Simulation summary

compound  space group  system  functional  remark  result  expt.
Ta<sub>3</sub>SbS<sub>10</sub>  P4mm, #99  -  DFT-PBE  -  formation enthalpy -0.33 eV atom⁻¹  -
Pb<sub>2</sub>HgB<sub>2</sub>O<sub>6</sub>  R-3m, #166  -  MACE-MPA-0 (machine-learned potential)  -  lowest optical phonon frequency at Γ (imaginary shown as negative) -76.23 cm^-1  -
GeSiO<sub>4</sub>  I-4, #82  +0.75% biaxial strain in the (110) plane  DFT-PBE  -  lattice parameter c 7.574 Å; D<sub>calc</sub> 2.838 g/cm^3; average nearest-neighbor distance 1.668 Å; shortest bond length from Ge to its first coordination sphere 1.771 Å; maximum distance from Ge to its first-shell neighbors 1.771 Å; ε<sub>zz</sub> (z normal to the (110) plane) -0.457 %  -
LaGaO3  Imma  -0.8% biaxial strain in the (010) plane  PET-MAD-S 1.6 (machine-learned potential)  -  average volume per atom 11.7 Å³/atom  unstrained LaGaO3 (Pnma): volume = 11.78 Å³/atom (diffraction)
Ta<sub>3</sub>VO<sub>10</sub>  Pm, #6  -  TPSS  doubtful: it includes the strain energy of another functional's geometry  formation enthalpy -2.61 eV atom⁻¹  -
Ga<sub>4</sub>NP<sub>2</sub>Sb  P-4m2, #115  -  DFT-PBE  -  near-Fermi-level density of states (DOS, window half-width ≈ 0.2 eV) 0.115 states/eV per atom  -
CoNiCuAl<sub>3</sub>  Cmcm, #63  -  SevenNet-0 (machine-learned potential)  doubtful: it relaxed to a cell whose proportions differ from the given one's by over 8%; without LO-TO splitting  highest phonon wavenumber at q = 0 (without LO–TO splitting) 383 cm^-1  -
Pd<sub>5</sub>CoSn<sub>2</sub>  Pmm2, #25  at 2.5 GPa  DFT (LDA)  -  calculated band gap 0.00 eV  -
BaSr<sub>2</sub>V<sub>2</sub>O<sub>6</sub>  C2/m, #12  -  PBE+U  -  largest local magnetic moment (spin contribution) 1.820 μB  -
MnRhNiSn  F-43m, #216  at 15 GPa  DFT-PBEsol  -  a-axis length 5.963 Å; D<sub>calc</sub> 10.50 g/cm^3; average nearest-neighbor distance 2.582 Å; shortest bond length from Sn to its first coordination sphere 2.582 Å; maximum distance from Sn to its first-shell neighbors 2.582 Å; volumetric change -6.854 %  -
Cu<sub>2</sub>Ga<sub>3</sub>Al<sub>3</sub>  P-4m2, #115  at 10 GPa  DFT-PBEsol  -  volumetric change -8.226 %  -
tetragonal rutile tin dioxide  -  -  DFT-PBE  -  relative energy vs. the C2/c polymorph -258.4 meV atom⁻¹  -
ScGaN2  P3m1  -  hybrid DFT (HSE06)  -  calculated band gap 3.47 eV  -
magnesium chloride (MgCl<sub>2</sub>)  -  nanosheet, on the lattice of MgBr2  DFT-PBE  -  calculated minimum direct energy gap 5.709 eV  -
β-tin germanium  -  -  GFN1-xTB (tight binding)  -  near-Fermi-level density of states (DOS, window half-width ≈ 0.2 eV) 0.401 states/eV per atom; mean Fermi velocity ⟨v<sub>F</sub>⟩ 12.50 10⁵ m/s; VRH shear modulus G 29.49 GPa; isotropic Young's modulus in the Voigt–Reuss–Hill (VRH) scheme 80.57 GPa; relative energy vs. the P63/mmc polymorph 454.8 meV atom⁻¹  Ge (Fd-3m): shear modulus = 55.3 GPa, Young's modulus = 138 GPa
Pd2GeSi  Pmn21  +0.75% uniaxial strain along [001]  DFT-PBEsol  -  average volume per atom 15.2 Å³/atom  -